DFT results

compound  symmetry  case  method  remark  V/N [Å^3/atom]  measured
B2 ScCu  -  -  PET-OMAD-S (machine-learned potential)  -  16.5  volume = 17.26 Å³/atom (diffraction)
A15 Ta3Si  Pm-3n  -  PBEsol  -  16.3  -
ZrTi2TaN4  P4mm  -  PBE  -  10.6  -
B2 CuPd  -  -  MACE-MPA-0 (machine-learned potential)  -  13.8  volume = 13.34 Å³/atom (diffraction)
zinc-blende SiGe  F-43m  (001)-plane biaxial strain: -2.4%  r2SCAN  -  20.7  -
InAuPdGe  P3m1  -  SevenNet-0 (machine-learned potential)  doubtful: it relaxed to a cell whose proportions differ from the given one's by over 8%  20.3  -
Ba2Si  Pnma  -  LDA  -  34.8  -
Rh2P  Fm-3m  -  PBE  -  14.3  volume = 13.90 Å³/atom (diffraction)